MnWO5 (P-1) by r²SCAN+U -> calculated E_g (direct) 1.74 eV
Na2SrSn4 (C2/c) by DFT (PBE) -> cell volume per atom 31 A^3/atom [measured: volume = 30.15 Å³/atom (293 K, diffraction)]